First-principles data

## AuBO3 [P63/mmc]
r2SCAN+rVV10 results
enthalpy of formation: -1.36 eV/atom

## strontium thioaluminate [Cccm]
DFT (r2SCAN) results
magnetization M: 0.00 μ_B/atom

## K4Na5Lu9O18 [C2/m]
DFT-PBEsol results
E_b (hydrogenic donor): 30.17 meV
orbit radius of a donor electron in the hydrogenic model: 15.0 Å
effective static dielectric constant seen by a point charge: 15.7

## Gd3Pd [Pnma], interstitial H
DFT (r2SCAN) results
binding energy for single-H insertion: 0.89 eV
relaxation volume of one H interstitial: 1.4 Å3
M_tot(host cell + one H atom) − M_tot(host cell): -0.56 μ_B

## AcBO3 [P21/m]
r2SCAN+rVV10 results
average volume per atom: 13.8 A^3/atom

## 0.5 µm of Ga4As3P, doped to 1e15 cm⁻³
PBE phonon scattering with HSE06-matched bands in an energy-diffusion equation results
electron drift velocity under breakdown conditions: 0.557 10⁷ cm/s

## calcium chromate [I41/amd]
DFT (r2SCAN) results
average volume per atom: 13.6 A^3/atom
expt.: volume = 13.89 Å³/atom (diffraction)

## LaInS2 [R-3m]
DFT-PBE results
magnetization M: 0.00 μ_B/atom

## Si: silicon with 2 C and 2 O added, structure 5f6434
PBEsol results
E_rel (start = 0): -2.58 eV

## Yb2MgSi2 [P4/mbm]
r2SCAN+rVV10 results
enthalpy of formation: -0.62 eV/atom

## Sr2CoFeO6 [I4/mmm]
r2SCAN+U results
ρ_calc: 5.62 g/cm³
energy above the convex hull of competing phases: 32 meV/atom
N(E_F): 0.12 per eV per atom

## LaAlI [R-3m]
DFT (r2SCAN) results
average volume per atom: 34.9 A^3/atom